Task: estimate the GGA-PBE result for L10 PtCo.
Answer: volumetric mass density 15.63 g cm⁻³, average nearest-neighbour interatomic distance 2.663 Å, lattice parameter along the a axis 2.692 Å, c-axis lattice parameter 3.724 Å and shortest interatomic distance involving Pt 2.663 Å
Experimentally, it has a = 2.691, c = 3.684 Å (diffraction). Experimentally, PtCo (phase not stated) has a density of 15.7 g/cm³ (X-ray density).

Task: estimate the LDA result for SrSc2TiO6 (space group R3).
Answer: volumetric mass density 4.507 g cm⁻³, average nearest-neighbour interatomic distance 2.020 Å, lattice parameter along the a axis 5.361 Å, c-axis lattice parameter 14.27 Å and mean Sr-site bond distance (CN = 6) 2.539 Å